DFT results

We ran DFT-r2SCAN on hexagonal WRuB4(11-20) surface [No. 187] (7.3 Å thick) and found that its density of states within about 0.2 eV of the Fermi level is 0.461 states/eV per atom.
When a neutral gold-on-strontium antisite defect (14-fold site) in tetragonal Sr4Au2N [No. 139] (periodic cell with 35 atoms) is calculated with DFT-r2SCAN, the largest shift of a host atom is 0.395 Å.
We ran HISS on tetragonal SrMg2Ag4(100) surface [No. 139] (7.2 Å thick) (remark: doubtful: it includes the strain energy of another functional's geometry) and found that its surface energy is 0.88 J/m2.
When tetragonal SrZn2AlSi(100) surface [No. 107] (6.4 Å thick) is calculated with HSE12s (remark: doubtful), the density of states within about 0.2 eV of the Fermi level is 0.406 states/eV per atom.
When triclinic Rb2AgPS4 [No. 2] is calculated with mBEEF, the calculated band gap is 2.94 eV. In the lab, Rb2AgPS4 (P-1) shows a band gap of 2.6 eV (298 K, diffuse reflectance).
When a neutral missing indium atom (site 1 of 4) in monoclinic ZnIn5Te8 [No. 5] (relative to the pure elements, supercell of 28 atoms) is calculated with DFT-HSE06 (remark: doubtful: it includes the strain energy of another functional's geometry), the formation energy is 0.57 eV.
We ran BEEF-vdW on tetragonal La2Pt4Al3Sn [No. 115] and found that its density of states within about 0.4 eV of the Fermi level is 0.591 states/eV per atom.
When the neutral nitrogen interstitial in tetragonal BaTa5O8 [No. 83] (relative to the pure elements, supercell of 28 atoms) is calculated with optB86b-vdW (remark: doubtful: it includes the strain energy of another functional's geometry), the formation energy is -0.53 eV.